Computed values

[LDA+SOC] orthorhombic V2Pd3Pt3 (space group Fmmm): electronic density of states near the Fermi level (within about 0.2 eV) = 1.146 states/eV per atom, max. atomic spin moment ms = 1.200 μB, largest magnitude of the atomic orbital moment μL = 0.046 μB
[HSE06] orthorhombic W2Mo3Ni (space group Pmmm): electronic density of states near the Fermi level (within about 0.2 eV) = 0.671 states/eV per atom
[DD-r2SCANH] gamma-Y2Si2O7: computed Eg (direct) = 8.338 eV
[AM05] tetragonal MgAg2GeS4 (space group I-42m): computed bandgap = 0.8 eV
[LDA] BaAgSi6 (space group P4/mmm) (remark: doubtful: it includes the strain energy of another functional's geometry): ΔEf = 0.0 eV/atom
[PBEsol] cubic KCaTa2O6 (space group Fm-3m): lowest ω_opt(Γ) (< 0 if imaginary) = -112.8 1/cm
[DD-PBE0] cubic Pb2ScNbO6 (space group Fm-3m) (remark: doubtful: the step to a band edge, which was taken from another method's bands, may not hold here): computed bandgap = 3.9 eV; vs experimental value: Pb2ScNbO6 (alloy, Pm-3m): band gap = 3.2 eV (optical absorption edge)
[r2SCAN] CsZn4As3 (space group P4/mmm): ΔEf = -0.4 eV/atom